HSE03 run on Mn2FeGe in F-43m (remark: doubtful) finished: cell volume per atom = 15.1 Å³ per atom
SevenNet-l3i5 (machine-learned potential) run on intermetallic CuIr2Sn2 in C2/m finished: cell volume per atom = 18.5 Å³ per atom
LDA run on Sr2RuGa in R3m, at 3 GPa finished: cell volume per atom = 27.6 Å³ per atom
r²SCAN run on baddeleyite-type O2Ti in P2_1/c, ε_biax = +1.5% in the (001) plane finished: cell volume per atom = 9.9 Å³ per atom; vs observed: unstrained O2Ti (P21/c): volume 8.68 Å³/atom (diffraction)
r²SCAN run on intermetallic LaGa2Al4 in Cmmm finished: cell volume per atom = 19.2 Å³ per atom
MACE-MPA-0 (machine-learned potential) run on intermetallic MnFe2Rh in I4/mmm finished: cell volume per atom = 12.6 Å³ per atom
r²SCAN run on Ba5Au2O8 in I4/mmm finished: cell volume per atom = 17.5 Å³ per atom
HSE06+D3(BJ) run on WReS3Te in P3m1 finished: cell volume per atom = 17.8 Å³ per atom
MACE-MPA-0 (machine-learned potential) run on omega-phase Nb finished: cell volume per atom = 18.6 Å³ per atom; vs observed: Nb (Im-3m): volume 18.56 Å³/atom (diffraction)
vdW-DF3-opt1 run on AuBr2Cl2K2 in Cmmm, ε_biax = -1.5% in the (001) plane finished: cell volume per atom = 29.0 Å³ per atom
PBEsol run on MgSSeTeZn2 in Cm finished: cell volume per atom = 24.2 Å³ per atom
LDA run on Br2Cl4Cs2Si in I4/mmm finished: cell volume per atom = 27.8 Å³ per atom
mBEEF run on ordered TaIn0.5Al0.5 in I-4m2 finished: cell volume per atom = 17.6 Å³ per atom
r²SCAN run on TiTaMo2Ge2 in P4mm finished: cell volume per atom = 16.1 Å³ per atom
r²SCAN run on SnPb3C2Ge2 in Pmm2, +0.8% biaxial strain in the (001) plane finished: cell volume per atom = 24.4 Å³ per atom
HSE06+D3(BJ) run on NbCdBr4 (niobium cadmium bromide) in C2/m finished: cell volume per atom = 25.5 Å³ per atom
mBEEF run on ordered Cd0.25Mg0.75Se in R-3m finished: cell volume per atom = 21.1 Å³ per atom
rVV10 run on PbZnSe2 (lead zinc selenide) in R3m finished: cell volume per atom = 28.3 Å³ per atom
PBEsol run on CuZnAlSe3 (copper zinc aluminum selenide) in Cm finished: cell volume per atom = 21.7 Å³ per atom
r²SCAN run on LaYO3 (lanthanum yttrium oxide) in P-3m1, superlattice with a 2 + 2 repeat finished: cell volume per atom = 15.0 Å³ per atom
PET-OMAD-S (machine-learned potential) run on Ba2CuZnGe2 (barium copper zinc germanide) in P-6m2 finished: cell volume per atom = 26.0 Å³ per atom
HSE06 run on Ta2Se3 (tantalum selenide) in P2_1/m, ε_biax = -2.4% in the (100) plane finished: cell volume per atom = 19.3 Å³ per atom
LDA run on 1T-Se2Ta in P-3m1, -1% strain applied along the [1-100] axis finished: cell volume per atom = 20.2 Å³ per atom; vs observed: unstrained Se2Ta (P63/mmc): volume 21.58 Å³/atom (diffraction)
PET-OMAD-S (machine-learned potential) run on Sn8SSe6Te in Cmmm finished: cell volume per atom = 26.5 Å³ per atom